First-principles data

| formula | space group | system | functional | remark | result | experiment |
|---|---|---|---|---|---|---|
| ZnIrScY(110) slab | F-43m | 7.1 Å thick film | r²SCAN | - | surface formation energy 1.27 J/m^2 | - |
| In3Ga5Se4S4 | Pm | sheet, 1 layer | HISS | doubtful | ionisation energy 6.75 eV | - |
| AlIn2N2Sb | Cm | - | PBEsol | - | average DOS within approximately ±0.4 eV of the Fermi level 0.188 states/eV per atom | - |
| Pt4SSe5Te2 | P3m1 | arsenic-for-tellurium substitution (AsTe) (site 1 of 2), site fraction 1/6 | optB88-vdW | doubtful: it includes the strain energy of another functional's geometry | substitutional energy 0.00 eV | - |
| AlTa(11-20) slab | P63/mmc | 8.7 Å thick film | r²SCAN+SOC | doubtful: it includes the strain energy of another functional's geometry | surface formation energy 2.29 J/m^2 | - |
| Mn3Ni | P63/mmc | (10-10) surface, 12.8 Å film | r²SCAN | - | work function Φ 4.87 eV | - |
| PbSe3 | Pnma | neutral lead vacancy defect (VPb), 32-atom supercell, Pb-rich conditions | LDA | doubtful: it includes the strain energy of another functional's geometry | formation energy 2.07 eV | - |
| UGa3 | Pm-3m | neutral U vacancy, 32-atom cell | PBEsol | - | mean outward displacement of first-shell atoms from the defect site -0.126 angstrom; maximum displacement of a host atom from its unrelaxed position 0.126 angstrom | - |
| GaLa3O | Pm-3m | - | PBEsol | - | average DOS within approximately ±0.4 eV of the Fermi level 0.690 states/eV per atom | - |
| Y2RbCsSe4(11-20) slab | P-6m2 | 10.4 Å thick film | N12-SX | - | ionisation energy 4.41 eV | - |
| InSb2S4F | - | arsenic-for-antimony substitution (AsSb) (5-fold site) in a sheet, site fraction 1/8 | PBEsol | doubtful | electron affinity χ 4.17 eV | - |
| Ga6InSb7 | Cm | neutral antisite indium on the gallium sublattice (InGa) (site 5 of 6), 42-atom simulation cell | HSE12 | - | calculated largest gap near E_F 0.727 eV; calculated occupied-unoccupied gap 0.727 eV | - |
| Y6PdBi2 | P-62m | - | HSE12s | - | average DOS within approximately ±0.2 eV of the Fermi level 1.138 states/eV per atom | - |
| MnCuTe2 | P-4m2 | - | PBEsol | - | average DOS within approximately ±0.4 eV of the Fermi level 0.413 states/eV per atom; spin polarization near E_F 75.63 %; largest local spin magnetic moment μ_spin 3.907 μ_B | - |
| W2TaS4Se2 | Cm | neutral sulfur vacancy defect (VS) (site 2 of 4), pure-element reservoirs, 27-atom supercell | LDA | doubtful: it includes the strain energy of another functional's geometry | formation energy 3.90 eV | - |
| Ni2MgSbO6 | R3 | copper-for-nickel substitution (CuNi) (site 2 of 2), site fraction 1/8 | r²SCAN | doubtful | substitutional energy 1.00 eV | - |
| AlZn4Au3Sr2 | C222 | mercury-for-gold substitution (HgAu) (5-fold site), site fraction 1/9 | PBEsol | - | substitutional energy 0.57 eV | - |
| Mg2YSnN | P4/mmm | neutral Mg-on-Y antisite, 30-atom cell | r²SCAN | - | mean outward displacement of first-shell atoms from the defect site -0.089 angstrom; maximum displacement of a host atom from its unrelaxed position 0.094 angstrom | - |
| Sn6CuAu3Pd2(110) slab | C2/m | 4.1 Å thick film | r²SCAN | - | mean nearest-neighbour distance 2.673 angstrom; film thickness t from the outermost nuclear positions 3.607 angstrom; shortest nearest-neighbor distance 2.644 angstrom | - |
| AuNiBi2 | P-3m1 | neutral Bi vacancy, 36-atom cell | LDA | doubtful | average DOS within approximately ±0.4 eV of the Fermi level 0.519 states/eV per atom | - |
| post-perovskite MgGeO3 | - | gold-for-magnesium substitution (AuMg), site fraction 1/6 | r²SCAN+rVV10 | - | calculated largest gap near E_F 0.998 eV; calculated occupied-unoccupied gap 0.998 eV | undoped MgGeO3 (Pbca): optical gap = 5.68 eV (polycrystal, 295 K, diffuse reflectance) |
| TiGeO4 | I41/a | - | PBEsol | - | single-crystal elastic constant C44 28.74 GPa; Poisson's ratio (Hill) 0.374 | - |
| Sr2RhGa | R3m | - | r²SCAN | - | length of lattice vector a 4.293 angstrom; unit cell dimension c 24.78 angstrom; theoretical density 4.381 g/cm^3; mean nearest-neighbour distance 2.869 angstrom; shortest nearest-neighbor distance 2.479 angstrom | - |
| GaInAs2 | Amm2 | selenium-for-arsenic substitution (SeAs) (next to 1 As and 5 In), site fraction 1/24 | r²SCAN | doubtful: the cells may differ in a second way, such as a distortion that only some of them made, so their differences needn't come from the stated change | substitutional energy -0.83 eV | - |